DFT (PBEsol) predicts that NaNS3 (R-3c) has a volume of 18.3 Å³ per atom.
PET-OMAD-S (machine-learned potential) gives rock-salt zirconium monocarbide (at 1.5 GPa) a volume of 12.6 Å³ per atom. In experiments on ZrC (Fm-3m) at ambient pressure, the volume is 12.98 Å³/atom (298 K, diffraction).